C5H8NO3PS (P21/c): theory against experiment

Volume: calculated: r²SCAN+rVV10 9.98 Å³/atom; rVV10 10.16 Å³/atom; HSE06+D3 10.25 Å³/atom; HSE06+D3(BJ) 10.08 Å³/atom; r²SCAN+D3(BJ) 9.989 Å³/atom | lab: 10.47 Å³/atom (180 K, diffraction); 10.40 Å³/atom (200 K, diffraction)